DFT results

Compound & Space group & Case & Method & Remark & Mean atomic volume [Å^3/atom] & experimental value \\
\hline
V4SiSe8 & F-43m & - & GGA-PBEsol & - & 19 & - \\
intermetallic UGa3 & Pm-3m & - & r²SCAN & - & 19 & volume = 19.16 Å³/atom (diffraction) \\
Cd5S4Se & R3m & (0001) biaxial strain, ε = -0.5% & r²SCAN & - & 26 & - \\
YPO4 & P6222 & - & MACE-MPA-0 (machine-learned potential) & - & 21 & YPO4 (I41/amd): volume = 11.90 Å³/atom (diffraction) \\
BeHg3Se3Te & Amm2 & - & r²SCAN & - & 28 & - \\
intermetallic Ag4Al3 & I4mm & (001) biaxial strain, ε = -1.2% & EAM (force field) & - & 17 & - \\
intermetallic Au7Mn2 & P-31m & - & GGA-PBEsol & not the ground state & 17 & - \\
NbS2 (niobium sulfide) & R-3m & (0001) biaxial strain, ε = +1.2% & LDA & - & 19 & - \\